Computed values

crystal	symmetry	functional	average volume per atom [Å^3/atom]	experimental value
ZrCoP	Pnma, no. 62	r²SCAN	13.8	-
Mg₂ZnTe₃	Cmc2₁, no. 36	r²SCAN	32.0	-
NiUSe₃	Pnma, no. 62	r²SCAN	21.4	-
Cd₃Te₂S	P3m1, no. 156	HSE06+D3	30.3	-
Ca₅ZnO₆	C2/m, no. 12	r²SCAN	13.1	-
Cr₂Pt₂AlGe	P6̄m2, no. 187	r²SCAN	14.9	-
AlB2-type zirconium diboride	P6/mmm, no. 191	r²SCAN	10.3	volume 10.18 Å³/atom (diffraction)
Tl₂SnAs₂Se₆	P3̄, no. 147	r²SCAN+rVV10	28.3	-